Within r2SCAN, ordered GaSb0.5As0.5 in Cm (Cm ordering, 54% unlike pairs) is found to have a volume of 26 Å³ per atom.

Within PBEsol+D3(BJ), Cu2Ga2S3Te in C2 is found to have a volume of 20 Å³ per atom.

Within PET-OMat-S (machine-learned potential), AgPt5Si in P4/mmm is found to have a volume of 16 Å³ per atom.

Within MACE-MPA-0 (machine-learned potential), YbCs2BrCl3 in Cmmm is found to have a volume of 38 Å³ per atom.

Within LDA, C2H12B2N2 in P2_1/c is found to have a volume of 7 Å³ per atom. In the lab, it shows a volume of 7.55 Å³/atom (100 K, diffraction).

Within PBEsol, Ni3IrTa3Si5 in R3m is found to have a volume of 15 Å³ per atom.

Within MACE-MPA-0 (machine-learned potential), Sn3Pd2Au6Sb in Pmm2 is found to have a volume of 23 Å³ per atom.

Ga4NAs3 in Cm (under an applied pressure of 5 GPa) was studied in GFN1-xTB (tight binding), where its volume equals 19 Å³ per atom.

Within PBEsol, La4CSeS in Imma is found to have a volume of 28 Å³ per atom.

zinc-blende gallium(III) nitride in F-43m (-0.8% strain applied along the [110] axis) was studied in HSE06, where its volume equals 11 Å³ per atom. Experimentally, unstrained GaN (P63mc) has a volume of 11.52 Å³/atom (diffraction).

silicon dioxide (SiO2) in P1 was studied in PET-OMat-S+D3(BJ) (machine-learned potential), where its volume equals 17 Å³ per atom. In experiments on it, the volume is 14.74 Å³/atom (diffraction).

strontium fluorosilicate (SrSiF6) in R-3 was studied in PBEsol, where its volume equals 15 Å³ per atom.

Ni3Sr4P in Pmm2 was studied in PBEsol, where its volume equals 25 Å³ per atom.

1T-NbS2 in P-3m1 (-1% uniaxial strain along [11-20]) was studied in r2SCAN+D3(BJ), where its volume equals 19 Å³ per atom.

Within PET-OMat-S (machine-learned potential), Rh5Ta in Cmmm ((010) in-plane biaxial strain of +0.5%) is found to have a volume of 15 Å³ per atom.

PbTl5Au6Ba2 in Pm was studied in PBEsol, where its volume equals 25 Å³ per atom.

Co2Ni3Pd3 in P2/m (+2% uniaxial strain along [010]) was studied in SevenNet-l3i5 (machine-learned potential), where its volume equals 13 Å³ per atom.

Within PET-OMat-S (machine-learned potential), SnMn2SeS2 in C2/m (remark: not the ground state) is found to have a volume of 19 Å³ per atom.

Al2TaTi3C2 in P3m1 ((10-10) in-plane biaxial strain of +0.75%) was studied in PBEsol, where its volume equals 14 Å³ per atom.

Cu2PtY3Mg3 in P-62m (under an applied pressure of 8 GPa) was studied in PBEsol, where its volume equals 19 Å³ per atom.

Within rev-vdW-DF2, W3S2Se4 in P3m1 (+0.5% strain applied along the [11-20] axis) is found to have a volume of 20 Å³ per atom.

Within PBEsol, RbYCl2Br2 in R3m is found to have a volume of 31 Å³ per atom.

HgCd2ZnLa4Si4 in C2 (under an applied pressure of 3 GPa) was studied in r2SCAN, where its volume equals 24 Å³ per atom.

Within PBEsol, SnGe2SeTe2 in P-3m1 ((11-20) in-plane biaxial strain of +2%) is found to have a volume of 27 Å³ per atom.